First-principles data

antimony selenoiodide (#62) / PBEsol / formation energy per atom -0.32 eV atom⁻¹; vs measured: formation enthalpy = -22.3 kcal/mol (vapour pressure measurement)
Mg₂Cu (#70) / PBEsol / formation energy per atom -0.10 eV atom⁻¹; vs measured: formation enthalpy = -6.95 kcal/mol (298 K)
rocksalt barium telluride / r²SCAN / formation energy per atom -2.12 eV atom⁻¹; vs measured: formation enthalpy = -64.4 kcal/mol (298 K)
alpha-NiS (P63/mmc) / r²SCAN / formation energy per atom -0.49 eV atom⁻¹; vs measured: formation enthalpy = -92.8 kJ/mol, or -0.481 eV/atom (NiAs type, 298 K)
manganese tetraboride (#14) / rev-vdW-DF2 / formation energy per atom -0.31 eV atom⁻¹
AlB2-type zirconium diboride / r²SCAN / formation energy per atom -1.07 eV atom⁻¹; vs measured: formation enthalpy = -78 kcal/mol (single crystal, 298.15 K)
strontium hexaboride (#221) / AM05 / formation energy per atom -0.43 eV atom⁻¹; vs measured: formation enthalpy = -0.312 eV/atom (298 K)
mercurous sulphate (#13) / r²SCAN / formation energy per atom -1.05 eV atom⁻¹; vs measured: formation enthalpy = -741.7 kJ/mol (298 K)
Tl₄Nb₂S₁₁ (#2) / r²SCAN-L / formation energy per atom -0.68 eV atom⁻¹
D0a NbNi₃ / PBE / formation energy per atom -0.31 eV atom⁻¹; vs measured: formation enthalpy = -130 kJ/mol, or -0.33 eV per atom (give or take 0.049, by calorimetry)
rock-salt CrN (Fm-3m) / r²SCAN / formation energy per atom -0.86 eV atom⁻¹; vs measured: formation enthalpy = -123 kJ/mol, or -0.637 eV/atom (298 K)
CsGdHgSe₃ (#63) / vdW-DF2 / formation energy per atom -1.23 eV atom⁻¹
anti-CdCl2-type diyttrium carbide / RPBE / formation energy per atom -0.30 eV atom⁻¹
Bi2ZnB2O7 (Pba2) / MS2 / formation energy per atom -1.80 eV atom⁻¹
spessartine (Mn₃Al₂Si₃O₁₂) / optB86b-vdW / formation energy per atom -2.57 eV atom⁻¹; vs measured: formation enthalpy = -5695 kJ/mol (polycrystal)
ilmenite nickel titanium oxide / PBE / formation energy per atom -2.07 eV atom⁻¹; vs measured: formation enthalpy = -287.35 kcal/mol (298 K)
YbCd₆ (#197) / HSE06, corrected for spin-orbit coupling / formation energy per atom -0.20 eV atom⁻¹
higher manganese silicide Mn₁₅Si₂₆ / PBEsol / formation energy per atom -0.52 eV atom⁻¹
AlB2-type niobium diboride (#191) / r²SCAN+D4 / formation energy per atom -0.80 eV atom⁻¹; vs measured: formation enthalpy = -246.9 kJ/mol (hexagonal)
α-tellurium dioxide (#92) / SCAN / formation energy per atom -1.09 eV atom⁻¹; vs measured: formation enthalpy = -77.3 kcal/mol (298 K)
uranium trisilicide (#221) / r²SCAN, corrected for spin-orbit coupling / formation energy per atom -0.34 eV atom⁻¹; vs measured: formation enthalpy = -31.6 kcal/mol, or -0.343 eV/atom (298 K)
strontium metatantalate (#62) / rVV10 / formation energy per atom -3.23 eV atom⁻¹
A15 Cr₃Ga / PBEsol / formation energy per atom -0.08 eV atom⁻¹; vs measured: formation enthalpy = -47.2 kJ/mol (powder, 298 K, direct synthesis calorimetry)
C40 vanadium disilicide (#181) / r²SCAN+rVV10 / formation energy per atom -0.49 eV atom⁻¹; vs measured: formation enthalpy = -125.52 kJ/mol, or -0.43364 eV/atom (298 K)